DFT results

rVV10 run on ordered In0.5Ga0.5S in R3m finished: minimum optical phonon frequency ω_min at the Γ point (imaginary modes negative) = 22.59 cm^-1
DFT-PBEsol run on PdAuAgSn in I-4m2 finished: elastic constant C44 = 50.16 GPa
DFT-HSE06 run on Ca2SSe in R3m, on the lattice of Sr2SSe finished: theoretical bandgap energy = 3.2 eV
DFT-r2SCAN run on hcp gold in P63/mmc finished: density ρ = 18.60 g cm⁻³, mean distance to the closest neighbouring atom = 2.904 Å, a = 2.904 Å, c lattice constant = 4.817 Å, Au-site bond length averaged over the 12 nearest neighbours = 2.919 Å [experiment: a = 2.9, c = 4.88 Å (diffraction); Au (native gold, Fm-3m): density = 19.3 g/cm³]
HSE12 run on Mg2ZrLi in P4/mmm finished: density of states within about 0.2 eV of the Fermi energy = 0.557 states/eV per atom, average electron speed at the Fermi level = 5.387 10⁵ m/s
non-SCC DFTB (tight binding) run on 27R-SiC in R3m, +3% uniaxial strain along [1-100], other dimensions held finished: energy difference ΔE with respect to the unstrained lattice = 11.80 meV per atom, uniaxial stress (tension positive) = 10.60 GPa
vdW-DF3-opt1 run on Cd5SSe3Te in R3m finished: volume per atom = 29 Å³ per atom
PET-OMAD-S (machine-learned potential) run on Mo2AuC in P63/mmc finished: minimum optical phonon frequency ω_min at the Γ point (imaginary modes negative) = 62.23 cm^-1
optB88-vdW run on Ca2IrRhN2 in Pmmm finished: density of states within about 0.4 eV of the Fermi energy = 0.421 states/eV per atom
DFT-PBEsol run on CaB2Se4 in Cccm, on the lattice of CaB2S4 finished: minimum optical phonon frequency ω_min at the Γ point (imaginary modes negative) = 55.84 cm^-1
PET-OMAD-S (machine-learned potential) run on Cd4SSe2Te in R3m finished: polycrystalline shear modulus in the Voigt-Reuss-Hill approximation = 27.15 GPa, isotropic Young's modulus in the Voigt–Reuss–Hill (VRH) scheme = 71.51 GPa, elastic constant C11 = 97.24 GPa, elastic constant C12 = 44.25 GPa, elastic constant C13 = 51.52 GPa, elastic constant C33 = 96.95 GPa
DFT-HSE06 run on Li4S3OH4 in Pm (remark: doubtful: the cell and its end members may not have kept one structure) finished: enthalpy of mixing ΔH_mix from the Ama2 end members LiOH and LiSH = 23.74 meV per atom
r²SCAN+SOC run on Nb2InC in R3m finished: density of states within about 0.2 eV of the Fermi energy = 0.418 states/eV per atom, average electron speed at the Fermi level = 4.542 10⁵ m/s
DFT-r2SCAN run on W2IrRh in Cmmm finished: a = 5.503 Å, lattice constant b = 7.822 Å, c lattice constant = 2.757 Å, density ρ = 18.55 g cm⁻³, mean distance to the closest neighbouring atom = 2.752 Å
DFT-PBEsol run on MnGaSn in I4mm (remark: not the ground state) finished: density ρ = 8.450 g cm⁻³, mean distance to the closest neighbouring atom = 2.609 Å, a = 3.285 Å, c lattice constant = 8.865 Å, Ga-site bond length averaged over the 14 nearest neighbours = 2.933 Å
DFT-PBEsol run on HfSi2GeO8 in Cmm2 finished: theoretical bandgap energy = 2.6 eV
DFT-PBEsol run on AgAuSn in I4mm finished: incompressibility = 101 GPa
rev-vdW-DF2 run on Sc3SnTe2 in Immm finished: minimum optical phonon frequency ω_min at the Γ point (imaginary modes negative) = 63.23 cm^-1
DFT (LDA) run on Nb3SeS8 in C2/m finished: density of states within about 0.4 eV of the Fermi energy = 0.547 states/eV per atom
MACE-MPA-0 (machine-learned potential) run on Ag3BiS4 in C2/m finished: minimum optical phonon frequency ω_min at the Γ point (imaginary modes negative) = 43.91 cm^-1
MACE-MPA-0 (machine-learned potential) run on Zr2VN3 in Immm finished: minimum optical phonon frequency ω_min at the Γ point (imaginary modes negative) = 92.45 cm^-1
PET-OMat-S (machine-learned potential) run on HfNiCuIn in F-43m (remark: without LO-TO splitting) finished: highest-frequency Γ mode without LO–TO splitting = 175 cm^-1
DFT-r2SCAN run on Mo4Sn3PbO16 in R3 finished: hole effective mass mh* harmonically averaged over directions = 2.613 m₀, highest zone-center phonon frequency of the computed cell = 934.6 cm^-1, enthalpy of mixing ΔH_mix from the P213 end members MoSnO4 and MoPbO4 = -0.655 meV per atom
DFT-PBEsol run on NaBa2AgBr6 in R3, pressurized to 0.5 GPa finished: minimum optical phonon frequency ω_min at the Γ point (imaginary modes negative) = 41.75 cm^-1, average high-frequency dielectric constant = 3.564, n_avg (long-wavelength limit, mean over directions) = 1.888, linear birefringence (e-ray index minus o-ray index) = -0.030